crystal	space group	system	theory	remark	result	measured
tetragonal Ba₂RuSnO₆	P4/mmm	-	LDA	-	density of states within about 0.2 eV of the Fermi level 0.451 states/eV per atom	-
trigonal Pb₅C₄Ge	P3m1	-	rVV10	-	density of states within about 0.2 eV of the Fermi level 0.256 states/eV per atom	-
Ga₂Se₂Te	-	two-dimensional (2D) nanosheet, on the lattice of Sb2Se2Te	PBE	doubtful	density of states within about 0.2 eV of the Fermi level 0.492 states/eV per atom	-
monoclinic HfTi₂Ni₂Si₃	Pm	-	LDA	-	density of states within about 0.2 eV of the Fermi level 1.009 states/eV per atom	-
cubic Cr₃GaO	Pm3̄m	on the lattice of Cr3GaN	PBEsol	-	density of states within about 0.2 eV of the Fermi level 0.954 states/eV per atom; shear modulus (Hill average) 124.1 GPa; Young's modulus (Hill average) 319.7 GPa; elastic constant C11 520.8 GPa; elastic constant C12 116.0 GPa; elastic constant C44 88.50 GPa	-
monoclinic SrCaCd₄Bi₄	P2/m	-3% biaxial strain in the (001) plane	PBEsol	doubtful: the average over energy may be far from the value at the Fermi level itself, and can even change the other way	density of states within about 0.2 eV of the Fermi level 0.066 states/eV per atom	-
rhombohedral Ga₃Al₂N₃Bi₂	R3m	-	WC	doubtful	density of states within about 0.2 eV of the Fermi level 0.156 states/eV per atom	-
Ca2SnSb	Amm2	+2.4% biaxial strain in the (010) plane	PBE	-	density of states within about 0.2 eV of the Fermi level 0.622 states/eV per atom; mean Fermi velocity 4.768 10⁵ m/s	-
TaWGe2Si2	C2/m	+3% biaxial strain in the (010) plane	PBE	doubtful: the k-mesh, or the interpolation on it, may be too coarse	density of states within about 0.2 eV of the Fermi level 0.282 states/eV per atom	-
Sn4Ge3Si3	Imm2	+1.5% uniaxial strain along [001]	PBE	-	density of states within about 0.2 eV of the Fermi level 0.087 states/eV per atom; energy relative to the unstrained cell 1.220 meV/atom; uniaxial stress, positive in tension 0.981 GPa	-
hexagonal CoPd	P6̄m2	-	r²SCAN	-	density of states within about 0.2 eV of the Fermi level 0.896 states/eV per atom; mean Fermi velocity 3.723 10⁵ m/s; spin polarisation near the Fermi level -72.53 %; largest spin moment on one atom 2.095 μB	Co0.5Pd0.5 (alloy, Fm-3m): ordered moment 1.97 μB (for Co, magnetic diffuse neutron scattering)
C54-titanium disilicide	-	-1.5% uniaxial strain along [100]	r²SCAN	-	density of states within about 0.2 eV of the Fermi level 0.354 states/eV per atom	-
tetragonal Ta₄N₅	I4/m	+1% biaxial strain in the (110) plane	PBEsol	-	density of states within about 0.2 eV of the Fermi level 0.174 states/eV per atom; energy relative to the unstrained cell 4.491 meV/atom; mean in-plane stress, positive in tension 6.612 GPa	-
cubic FeS (iron monosulfide)	Fm3̄m	-	PBEsol	not the ground state	density of states within about 0.2 eV of the Fermi level 1.487 states/eV per atom; mean Fermi velocity 3.044 10⁵ m/s; spin polarisation near the Fermi level -64.88 %; shear modulus (Hill average) 34.55 GPa; Young's modulus (Hill average) 91.39 GPa; elastic constant C11 232.2 GPa	-
Ba2AgAuSb2	P-6m2	-	revPBE	doubtful	density of states within about 0.2 eV of the Fermi level 0.057 states/eV per atom	-
orthorhombic HfTiN₂	Pmmn	+0.75% biaxial strain in the (001) plane	PBEsol	-	density of states within about 0.2 eV of the Fermi level 0.373 states/eV per atom	-